DFT results

## WTaN2 (space group Cmc21)
BEEF-vdW results
cell volume per atom: 10.7 Å3/atom

## β-WP2, biaxial ε∥ = +1%, (100) plane
MACE-MPA-0 (machine-learned potential) results
remark: without LO-TO splitting
ω_max(Γ): 425 cm^-1
observed: unstrained WP2 (Cmc21): highest zone-centre phonon = 550 cm⁻¹ (single crystal, Raman scattering)

## Pt5Rh (space group C2/m)
r2SCAN+SOC results
formation energy: 0.00 eV per atom

## Hf2PbCaO6 (space group Imm2), biaxial ε∥ = +3%, (100) plane
B1WC results
calculated energy band gap: 4.29 eV

## Nb4Co3Ir (space group I4/mmm), -3% uniaxial strain along [110]
HSE06 hybrid DFT results
calculated energy band gap: 0.00 eV

## Zn3Sr2BaO6 (space group C2)
HISS results
electron band mass: 0.40 m₀

## IrAuO2 (space group P63/mmc)
HISS results
calculated direct band gap: 3.482 eV
Voigt–Reuss–Hill shear modulus: 62.68 GPa
Young's modulus E in the Hill approximation: 171.4 GPa
elastic stiffness coefficient c11: 308.9 GPa
elastic stiffness coefficient c12: 133.8 GPa
elastic stiffness coefficient c13: 164.5 GPa

## ZnHg2CaS4 (space group P3m1)
GGA-PBEsol results
remark: without LO-TO splitting
ω_max(Γ): 326 cm^-1

## InAlTe3 (space group P21/m)
DFT-LDA results
electron band mass: 0.44 m₀

## HfTiTaN3 (space group I4mm)
GGA-PBEsol results
compression modulus: 291 GPa

## Ca2PtNiN (space group P4/mmm)
r2SCAN meta-GGA results
N(E) within ~0.4 eV of EF: 0.360 states/eV per atom

## half-Heusler PtTiGe (space group F-43m)
RPA@r2SCAN results
formation energy: -0.87 eV per atom

## Nb2Cu4TlKS8 (space group Pm)
r2SCAN meta-GGA results
highest Γ-point phonon frequency of the simulation cell: 444.8 cm^-1

## GaInCuAuTe4 (space group I-4)
GGA-PBEsol results
lowest optical phonon frequency at Γ (imaginary shown as negative): 33.91 cm^-1

## ZnLiNaSiSe4 (space group Pc)
PET-OMat-S (machine-learned potential) results
Voigt–Reuss–Hill shear modulus: 12.17 GPa
Young's modulus E in the Hill approximation: 32.35 GPa
νH: 0.329
isotropic aggregate VP: 3.663 km s⁻¹
aggregate shear-wave velocity VS: 1.849 km s⁻¹
θD^el: 209.4 K

## Ni2ZrSi2 (space group I4/mmm)
WC results
remark: without LO-TO splitting
ω_max(Γ): 509 cm^-1

## Zn4AuZr (space group P6/mmm)
GGA-PBEsol results
remark: without LO-TO splitting
ω_max(Γ): 227 cm^-1

## β-GaSe (space group P63/mmc), -1.5% uniaxial strain along [1-100]
HSE06+D3 results
calculated direct band gap: 2.086 eV
total energy per atom referenced to zero strain: 1.928 meV atom⁻¹
uniaxial normal stress (compression negative): -1.467 GPa
observed: unstrained GaSe (P63/mmc): smallest direct gap = 1.97 eV (powder, diffuse reflectance)

## Mo3CrZrHf (space group R3m)
HSE06 hybrid DFT results
cell volume per atom: 17.1 Å3/atom

## NiCo2Ge2 (space group R3m), -1.6% uniaxial deformation along [11-20]
AM05 results
calculated energy band gap: 0.00 eV

## InB3P2Sb2 (space group Cmm2)
r2SCAN meta-GGA results
N(E) within ~0.2 eV of EF: 0.418 states/eV per atom

## CoTi2Na3O6 (space group C2/m)
r2SCAN meta-GGA results
mean Co–neighbor distance (6 nearest neighbors): 2.186 Å
mean Ti–neighbor distance (6 nearest neighbors): 1.998 Å

## Al2NP (space group Pmc21)
HSE06 hybrid DFT results
remark: doubtful: it includes the strain energy of another functional's geometry
formation energy: -0.94 eV per atom

## Al2In3P3As2 (space group Imm2), biaxial ε∥ = +1%, (001) plane
HSE06 hybrid DFT results
remark: without LO-TO splitting
ω_max(Γ): 413 cm^-1